Benchmark for C2H6TeSBr4 (P-1)

### Volume
| source | value | notes |
|---|---|---|
| r2SCAN+rVV10 | 18.31 Å³/atom | calculated |
| expt. | 18.30 Å³/atom | 120 K, diffraction |